DFT results

PET-OMAD-S (machine-learned potential) gives cuprite Cu2O (+2.4% biaxial strain parallel to (111)) a volume of 12.6 Å³/atom. Experiment gives unstrained Cu2O (Pn-3m) a volume of 12.97 Å³/atom (diffraction).

GGA-PBE predicts that Ta5Nb (space group P2/m) (+0.5% biaxial strain in the (001) plane) has a calculated band gap of 0.00 eV.

rev-vdW-DF2 predicts that BiClGa2 (space group P-6m2) has a calculated band gap of 0.00 eV.

GGA-PBEsol predicts that MoP (space group P63/mmc) has a volume of 14.1 Å³/atom. When MoP (P-6m2) is measured, the volume is 14.35 Å³/atom (diffraction).

GGA-PBE gives Hf2KLaO6 (space group Amm2) (8 GPa, relaxed from monoclinic Cm) (remark: doubtful: it includes the strain energy of another functional's geometry) an enthalpy relative to the Amm2 phase of 0.020 meV/atom.

PET-MAD-S 1.6 (machine-learned potential) gives BGaNSb (space group Pmn21) a G_VRH of 76.85 GPa, a Hill-averaged Young's modulus of 187.4 GPa, a Poisson's ratio (Voigt–Reuss–Hill average) of 0.219, a longitudinal sound speed in the polycrystalline material of 5.926 km/s, a transverse sound velocity vt of the polycrystalline aggregate of 3.554 km/s and an elastic Debye temperature θD of 477.2 K.

GGA-PBE gives Bi2FeAlO6 (space group P4/mmm) a volume of 11.1 Å³/atom.

PBE+D3(BJ) predicts that AlBN2 (space group Amm2) (under 4 GPa) has a volume of 9.9 Å³/atom.

MACE-MPA-0 (machine-learned potential) gives TiSiCSn (space group Pmn21) (remark: doubtful: it relaxed to a cell whose proportions differ from the given one's by over 8%) a volume of 15.3 Å³/atom.

PET-OMAD-S (machine-learned potential) gives orthorhombic GeNi (-1% biaxial strain parallel to (010)) a volume of 13.0 Å³/atom. In the lab, unstrained GeNi (Pnma) shows a volume of 13.40 Å³/atom (diffraction).

PBE+D3(BJ) predicts that VS2 (space group P-3m1) has a lowest optical phonon frequency at Γ (imaginary shown as negative) of 257.1 cm⁻¹.

GGA-PBEsol predicts that cubic Br3CsPb (+1.5% biaxial strain parallel to (111)) has a cell length a of 5.886 Å, a crystal density of 4.726 g/cc, an average distance from each atom to its closest neighbor of 3.177 Å, a shortest center-to-vertex distance in the Br coordination polyhedron of 2.943 Å, a d_max from Br to its first coordination shell of 2.943 Å and an out-of-plane strain normal to (111) of -2.031 %. Experiment gives unstrained Br3CsPb (orthorhombic, Pnma) a density of 4.87 g/cm³ (300 K). Experiment gives unstrained Br3CsPb (perovskite, Pm-3m) a = 5.874 Å (high-temperature form).

SevenNet-l3i5 (machine-learned potential) predicts that bcc Fe (space group Im-3m) has a volume of 11.5 Å³/atom. Measurements on it find a volume of 11.78 Å³/atom (diffraction).

optB88-vdW gives ordered W0.25Mo0.75S2 (space group Pmm2) (+1.2% biaxial strain parallel to (010)) a calculated band gap of 0.76 eV.

GGA-PBEsol gives cubic antiperovskite CMgNi3 (under 3 GPa) a calculated band gap of 0.00 eV. Experimentally, CMgNi3 (perovskite, Pm-3m) at ambient pressure has a band gap of 0 eV (a metal, no gap).

BLYP predicts that CSi2 (space group P3m1) has a volume of 14.0 Å³/atom.

GGA-PBE gives Co9NbTa2 (space group P4/mmm) (uniaxial strain ε = +1.5% along [110]) an average transverse strain of -0.368 %.

GGA-PBEsol predicts that CGePbSn (space group P3m1) (-1.5% biaxial strain parallel to (0001)) has an out-of-plane strain normal to (0001) of 0.794 %.

GGA-PBE predicts that ZrSiO4 (space group P21) has a heat of formation of -2.97 eV per atom. Measurements on ZrSiO4 (I41/amd) find a formation enthalpy of -2024 kJ/mol (298 K, NIST-JANAF thermochemical tables).

PET-OMAD-S (machine-learned potential) predicts that Cd2CuO3 (space group Immm) (-0.5% biaxial strain parallel to (100)) has a volume of 11.9 Å³/atom.

vdW-DF-C09 gives cubic perovskite BaMoO3 (space group Pm-3m) a volume of 13.1 Å³/atom.

GGA-PBEsol predicts that cubic O3W has an incompressibility of 247 GPa. Experimentally, O3W (P21/c) has a bulk modulus of 27 GPa.

GGA-PBEsol predicts that orthorhombic O4PV (space group Cmcm) (uniaxial strain ε = -2.4% along [100]) (remark: not the ground state) has a calculated band gap of 0.00 eV.

PBE0 gives HfO9Pb3TiZr (space group P3m1) (-1% biaxial strain parallel to (0001)) a calculated band gap of 4.79 eV.